compound  space group  system  theory  remark  result  lab value
beta-iron selenide  P4/nmm  -  r2SCAN+rVV10  not the ground state; doubtful  density of states within about 0.2 eV of the Fermi level 0.698 states/eV per atom; mean Fermi velocity 2.638 10⁵ m/s  -
La₇Rh₃  P6₃mc  -  PET-OMat-S (machine-learned potential)  -  volume 29.7 Å³/atom  -
Bi5SbSe9  -  sheet  HSE06@PBE  -  ionization potential 6.16 eV  -
GaAlCO  P3m1  -  DFT (PBEsol)  -  volume 11.7 Å³/atom  -
ordered Ga₀.₅Al₀.₅N  P3m1  -  DFT (PBE)  -  lowest optical phonon at the zone centre (negative if imaginary) 116.2 cm⁻¹; mean electronic relative permittivity 5.198; long-wavelength refractive index (mean over directions) 2.280; birefringence (extraordinary less ordinary index) 0.038  Ga0.5Al0.5N (alloy, P63mc): electronic permittivity 4.4 (film, in the basal plane, infrared ellipsometry)
Ni4ZnO5  C2/m  -  PBE+U  -  formation energy -1.32 eV/atom  -
ordered PbHf₀.₅Zr₀.₅O₃  P4/mmm  -  DFT (PBE)  doubtful  electron effective mass 0.26 m_e  -
HgI2-type zinc chloride  -  -  DFT-LDA  -  volume 20.8 Å³/atom  ZnCl2 (P21/c): volume 25.10 Å³/atom (diffraction)
GeCoSi  F-43m  -  MS2  -  formation energy -0.21 eV/atom  -
Ge2ZrTiO6  R3m  +2.4% uniaxial strain along [0001], other dimensions held  optB88-vdW  -  calculated smallest direct gap 2.713 eV  -
ordered WS₀.₅Se₁.₅  P3m1  -2.4% (0001) biaxial strain  GFN1-xTB (tight binding)  doubtful: it relaxed to a cell whose proportions differ from the given one's by over 8%  volume 17.6 Å³/atom  -
Al₃P₂As  Imm2  -  r2SCAN meta-GGA  -  longitudinal speed of sound in a polycrystal 7.331 km/s; transverse speed of sound in a polycrystal 4.192 km/s; elastic Debye temperature 500.7 K  -
ScBN₂  R-3m  -  r2SCAN+D3(BJ)-ATM  -  formation energy -0.40 eV/atom  -
baddeleyite-type hafnium oxide  -  -  DFT (PBE)  -  electron effective mass 1.44 m_e  -
Ta3VO10  Amm2  +0.8% biaxial strain in the (001) plane  r2SCAN meta-GGA  doubtful  hole mass (harmonic mean over directions) 7.412 m_e  -
YCoCu  Imma  -  DFT-LDA  -  magnetic moment 0.10 μB/atom  -